Simulation summary

According to PBE, AlScIn₂N₄ (space group Cm) has a calculated direct gap Eg,dir of 1.338 eV.

At the r²SCAN+D4 level, Al4Se3S (space group P3m1) shows a calculated direct gap Eg,dir of 2.753 eV.

At the PBEsol level, fluorite titanium dioxide shows a calculated direct gap Eg,dir of 1.819 eV. Measurements on TiO2 (anatase, I41/amd) find a smallest direct gap of 3.98 eV (experiment quoted from earlier work).

At the HSE06 level, GaSc₅Y₂N₈ (space group P4/mmm) ((001) in-plane biaxial strain of -2%) shows a calculated direct gap Eg,dir of 1.089 eV.

At the GW (G₀W₀@LDA) level, rock-salt rubidium fluoride ((110) in-plane biaxial strain of -3%) shows a calculated direct gap Eg,dir of 9.256 eV. In the lab, unstrained RbF (Fm-3m) shows a band gap of 10.3 eV.

At the HSE06 level, Sc3AlN4 (space group C2/m) shows a calculated direct gap Eg,dir of 1.358 eV.

At the PBEsol level, Ca3PH3 (space group Pm-3m) (on the lattice of Ca3PF3) shows a calculated direct gap Eg,dir of 2.562 eV.

According to PBE+D3(BJ), Mo₂WS₆ (space group P3m1) (uniaxially strained by +2% along [11-20], zero transverse strain) has a calculated direct gap Eg,dir of 1.453 eV.

At the GW (G₀W₀@PBE) level, zinc-blende MgSe (space group F-43m) shows a calculated direct gap Eg,dir of 4.028 eV. As measured, it has a band gap of 4.05 eV (zinc blende, 300 K).

According to vdW-DF2, Mo₂Se₃Te (space group Imm2) has a calculated direct gap Eg,dir of 0.910 eV. When Mo2Se3Te (alloy, P63/mmc) is measured, the optical gap is 1.42 eV (1 layer, photoluminescence peak).

At the HSE06@PBE level, ZrO2 (space group P42/nmc) (-2% biaxial strain in the (110) plane) shows a calculated direct gap Eg,dir of 6.034 eV. As measured, ZrO2 (tetragonal, P42/nmc) has a smallest direct gap of 5.87 eV (film, nanostructure, 5 nm layers in Al2O3 nanolaminate, Al2O3 absorption subtracted, optical transmission and reflection).

According to HSE06@PBE, NbTaLi₂O₆ (space group R3) has a calculated direct gap Eg,dir of 5.475 eV.